DFT results

Formula  Space group  Case  Functional  Remark  Cell volume per atom [Å3/atom]  measured
MnFe$_{5}$CoGe  #10  +3% (100) biaxial strain  DFT (r2SCAN)  -  12  -
ZrAgGe$_{2}$  #129  -  PET-MAD-S 1.6 (machine-learned potential)  -  18  -
KBaP  #216  -  DFT (LDA)  -  34  -
Rb$_{3}$SbF$_{6}$  #146  +2% (0001) biaxial strain  hybrid DFT (HSE06)  -  22  -
Hg4ZnSeTe4  R3m  -1% uniaxial strain along [0001]  DFT (PBEsol)  -  32  -
Ag$_{2}$CuBi$_{3}$  #156  -  DFT (r2SCAN)  -  24  -
SrBiF6  R-3m  at 8 GPa  DFT (PBEsol)  -  13  -
C4H10Br2AuN10  P-1  -  HSE06+D3(BJ)  -  12  -
zinc tin arsenide (ZnSnAs$_{2}$)  #43  -  DFT (r2SCAN)  -  25  ZnSnAs2 (I-42d): volume 25.04 Å³/atom (diffraction)
Sc$_{3}$NbCo$_{4}$  #123  -  DFT (r2SCAN)  -  15  -
BaMnOsO$_{6}$  #149  -1.5% (0001) biaxial strain  DFT (PBEsol)  doubtful  14  -
SnCd$_{5}$SeTe$_{5}$  #8  -  PET-OMAD-S (machine-learned potential)  -  27  -
In3S4  Cmmm  -2% uniaxial strain along [010]  DFT (r2SCAN)  -  23  unstrained In3S4 (Fd-3m): volume 22.02 Å³/atom (diffraction)
PtPd2Au  P4/mmm  -  hybrid DFT (HSE06)  -  16  -
CrRh2Pb  I4/mmm  +2% biaxial strain in the (001) plane  revTPSS  -  16  -
MnCoPd$_{2}$Ni$_{2}$  #10  -  hybrid DFT (HSE06)  doubtful  14  -